Computed values

With r2SCAN, we obtain for AuCuSn₂ in P312 a lattice constant a of 7.358 Å, a cell length c of 5.327 Å, a ρ of 9.931 g/cm3, a mean nearest-neighbour (NN) spacing of 2.668 Å and a separation of the closest pair of atoms of 2.663 Å. Calculations on N incorporated on the O sublattice (site 2 of 4) in Mg₆ZnO₇ in R-3m (4.76% N) with PBEsol yield a lattice constant a of 2.987 Å, a cell length c of 51.41 Å, an average of the 6 shortest interatomic distances from the doping site of 2.141 Å and an atomic volume change ΔΩ/Ω_0 of 0.721 %. With r2SCAN, we obtain for Br incorporated on the Te sublattice in a sheet of indium monotelluride (1 in 18) a lattice constant a of 4.350 Å, a vertical height h between the lowest and highest atoms of 5.589 Å, an average of the 3 shortest interatomic distances from the doping site of 2.872 Å and a relative change in area per atom of 0.557 %. With PBEsol, we obtain for Sr incorporated on the Ba sublattice in Ba₂ZrPbO₆ in Fm-3m (1 in 8) a lattice constant a of 8.452 Å, an average of the 12 shortest interatomic distances from the doping site of 2.960 Å and an atomic volume change ΔΩ/Ω_0 of -0.491 %. Calculations on Cd incorporated on the Ge sublattice in dinickel germanide in P6₃/mmc (16.7% Cd) with PBE yield a lattice constant a of 4.081 Å, a cell length c of 5.099 Å, an average of the 11 shortest interatomic distances from the doping site of 2.642 Å and an atomic volume change ΔΩ/Ω_0 of 2.787 %. With PBEsol, we obtain for Pb incorporated on the Ag sublattice in delafossite silver indium oxide in R-3m (1 in 7) a lattice constant a of 3.277 Å, a cell length c of 19.20 Å, an average of the 2 shortest interatomic distances from the doping site of 2.326 Å and an atomic volume change ΔΩ/Ω_0 of 2.102 %. Calculations on LaZnSbO in P4/nmm with r2SCAN yield a lattice constant a of 4.227 Å, a cell length c of 9.600 Å, a ρ of 6.624 g/cm3, a mean nearest-neighbour (NN) spacing of 2.563 Å and a separation of the closest pair of atoms of 2.408 Å. When LaZnSbO (P4/nmm) is measured, a = 4.226, c = 9.538 Å (powder, 293 K, X-ray diffraction). Calculations on cubic barium zirconate in Pm-3m with PBE yield a lattice constant a of 4.224 Å. In the lab, it shows a = 4.193 Å (cubic perovskite). With rev-vdW-DF2, we obtain for Mo₄SSeTe₆ in Pm a lattice constant a of 5.987 Å, a unit-cell edge length b of 3.457 Å and a cell length c of 13.72 Å. Calculations on Cl incorporated on the S sublattice (next to 3 Zr) in ZrMoS₄ in P-6m2 (1 in 16) with PBE+D3(BJ) yield a lattice constant a of 3.328 Å, a cell length c of 12.10 Å, an average of the 3 shortest interatomic distances from the doping site of 2.617 Å and an atomic volume change ΔΩ/Ω_0 of 0.130 %. With r2SCAN, we obtain for Ge4STe3 in Pm a lattice constant a of 4.392 Å, a unit-cell edge length b of 4.088 Å and a cell length c of 12.07 Å. With PBEsol, we obtain for N incorporated on the O sublattice (site 5 of 6) in ZrTiSi₂O₈ in Pm (12.5% N) a lattice constant a of 5.357 Å, a unit-cell edge length b of 5.793 Å, a cell length c of 7.670 Å, an average of the 2 shortest interatomic distances from the doping site of 1.706 Å and an atomic volume change ΔΩ/Ω_0 of 5.286 %. Calculations on IrAuIn4 in R-3m with PBE yield a lattice constant a of 4.621 Å, a cell length c of 22.70 Å, a ρ of 10.07 g/cm3, a mean nearest-neighbour (NN) spacing of 2.776 Å and a separation of the closest pair of atoms of 2.738 Å. With PBEsol, we obtain for vanadium incorporated on the Mo sublattice (site 2 of 2) in δ-molybdenum mononitride in P6₃mc (1 in 16) a lattice constant a of 5.669 Å, a cell length c of 5.608 Å, an average of the 6 shortest interatomic distances from the doping site of 2.112 Å and an atomic volume change ΔΩ/Ω_0 of -0.839 %. Calculations on ordered Sn₀.₅Ge₀.₅ in C2/m (under +4.5% of biaxial strain in the (010) plane) with PBEsol yield a lattice constant a of 6.405 Å, a unit-cell edge length b of 5.176 Å and a cell length c of 6.282 Å. With PBEsol, we obtain for BaTl₂ in P6₃/mmc a lattice constant a of 5.244 Å, a cell length c of 8.292 Å, a ρ of 9.185 g/cm3, a mean nearest-neighbour (NN) spacing of 3.236 Å and a separation of the closest pair of atoms of 3.118 Å.